First-principles data

crystal	space group	experimental value	functional	remark	K/G	longitudinal elastic wave velocity (v_l) [km/s]	S-wave velocity V_S [km/s]	mean sound velocity v_m [km/s]	Debye temperature (Θ_D) [K]	theoretical minimum κ_L [W/m-K]
GaRh5Y6	Immm	-	r2SCAN	metallic, and in good metals electrons carry most of the heat	2.87	4.54	2.21	2.49	271	0.67
Nb2S	C2/m	-	r2SCAN	metallic, and in good metals electrons carry most of the heat	2.27	5.69	3.00	3.35	384	0.96
SiAsTe3	R-3	-	r2SCAN+rVV10	-	1.72	3.03	1.74	1.93	185	0.38
Ru2MgBa3O9	P6_3/mmc	-	r2SCAN	-	1.90	5.62	3.12	3.48	433	1.2
Rh2LaB2	Fddd	-	r2SCAN	metallic, and in good metals electrons carry most of the heat	3.42	5.44	2.49	2.81	338	0.95
Ga8CoLu2	P4/mmm	Debye temperature 301 K (tetragonal, single crystal, calorimetric, heat capacity)	r2SCAN	metallic, and in good metals electrons carry most of the heat	1.64	4.36	2.53	2.80	325	0.79
AlAg2PdY4	R-3m	-	r2SCAN	metallic, and in good metals electrons carry most of the heat	2.50	4.30	2.20	2.46	257	0.59
RuMgScY	P4mm	-	r2SCAN	metallic, and in good metals electrons carry most of the heat	1.95	4.76	2.63	2.93	310	0.71
CoLi3NaTeO6	C2	-	r2SCAN+U	-	1.64	6.12	3.55	3.94	546	1.6
Sc4C2F	R-3m	-	r2SCAN	metallic, and in good metals electrons carry most of the heat	1.84	6.86	3.85	4.28	517	1.3
Sc4GeTe4	C2/m	-	r2SCAN+rVV10	-	1.43	4.33	2.60	2.88	287	0.60
BaNbRuAs2	I-4m2	-	r2SCAN	metallic, and in good metals electrons carry most of the heat	3.34	4.06	1.88	2.12	223	0.55